Computed values

- InGa₂P₃ [R3]: PBE a 6.909 angstrom, c-axis length 19.72 angstrom, theoretical density 4.243 g/cm3, average nearest-neighbour interatomic distance 2.414 angstrom
- PbZrN₂ [P3m1], at 6 GPa: GW (G0W0@PBE) computed minimum vertical band gap 0.976 eV
- Eu₂V₂O₅ [Ima2]: PBE+U net magnetization 1.11 μB/atom
- LaYGa2O6 [I-42m]: MACE-MPA-0 (machine-learned potential) mean atomic volume 11.7 Å3/atom
- CoNi₃Si₈ [Cmmm]: CHGNet 0.3.0 (machine-learned potential) mean atomic volume 13.1 Å3/atom
- Pt₄SSe₄Te₃ [Cm], +2.4% biaxial strain in the (001) plane: vdW-DF-cx density of states within about 0.4 eV of the Fermi energy 0.288 states/eV per atom
- Ba2ZrTiO6 [P4/mmm], at 8 GPa: MACE-MPA-0 (machine-learned potential) mean atomic volume 13.7 Å3/atom
- LuPdIn [P-62m], +2% biaxial strain in the (0001) plane: PET-MAD-S 1.6 (machine-learned potential) mean atomic volume 20.8 Å3/atom
- MgHg₃ZnTe₅ [Imm2], +0.75% biaxial strain in the (100) plane: PBEsol computed E_gap 0.00 eV
- TiRuO₃ [R3c]: PBE m_h* (harmonic average over directions) 0.827 m0
- Ga₂BC₂ [I4/mmm]: PBE formation energy per atom 0.68 eV atom⁻¹
- Ruddlesden-Popper Sr₂TiO₄ [I4/mmm], at 5 GPa: PET-OMAD-S (machine-learned potential) (remark: without LO-TO splitting) top zone-centre optical mode 577 cm⁻¹ [measured: Sr2TiO4 (I4/mmm) at ambient pressure: highest zone-centre phonon = 578 cm⁻¹ (powder, Raman)]
- CoTe [P6₃/mmc], -0.75% biaxial strain in the (0001) plane: PBE out-of-plane strain normal to (0001) 0.617 %
- ScInO₃ [R32], +3% biaxial strain in the (0001) plane, other dimensions held: optB86b-vdW computed minimum vertical band gap 2.686 eV
- IrNi₃ [R3̄m]: SevenNet-0 (machine-learned potential) G_VRH 75.31 GPa, Hill Young's modulus E_H 205.1 GPa, elastic stiffness coefficient c11 391.3 GPa, elastic stiffness coefficient c12 211.7 GPa, elastic stiffness coefficient c13 147.3 GPa, elastic stiffness coefficient c33 432.6 GPa
- Al₄C₂Ge [R3m]: LDA mean atomic volume 13.8 Å3/atom
- TiTa2N3 [I4/mmm]: PET-MAD-S 1.6 (machine-learned potential) (remark: without LO-TO splitting) top zone-centre optical mode 654 cm⁻¹
- MnFe₂Ni₉ [P4/mmm]: PET-OMat-S (machine-learned potential) (remark: without LO-TO splitting) top zone-centre optical mode 283 cm⁻¹
- Ti₃MoS₈ [P6̄m2], +0.8% uniaxial strain along [11-20]: PBE+D3(BJ) c-axis length 23.46 angstrom, theoretical density 3.798 g/cm3, average nearest-neighbour interatomic distance 2.414 angstrom, shortest center-to-vertex distance in the S coordination polyhedron 2.410 angstrom, longest S bond length in the first coordination shell 2.427 angstrom, average Poisson strain -0.188 %
- Ga₃AlP₂As₂ [Amm2]: GW (G0W0@PBE) computed E_gap 1.73 eV
- BiTe [P-3m1], -0.5% biaxial strain in the (0001) plane: PBE+D3(BJ) a 4.396 angstrom, c-axis length 23.91 angstrom, theoretical density 8.380 g/cm3, average nearest-neighbour interatomic distance 3.093 angstrom, shortest center-to-vertex distance in the Te coordination polyhedron 3.065 angstrom, longest Te bond length in the first coordination shell 3.241 angstrom [measured: unstrained BiTe (P-3m1): a = 6.47 Å (298 K); unstrained BiTe (tsumoite, P-3m1): density = 8.16 g/cm³ (measured specific gravity)]
- MgZnO2 [Cm], Cm order with 44% unlike pairs: MACE-MPA-0 (machine-learned potential) ΔE relative to the Cm ordered structure (56% unlike pairs) 3.371 meV/atom
- Hf2Ti3VN6 [Cm]: PBEsol formation energy per atom -1.76 eV atom⁻¹
- ordered Sn₀.₂₅Si₀.₇₅ [Pm]: PBEsol lowest ω_opt(Γ) (< 0 if imaginary) 45.75 cm⁻¹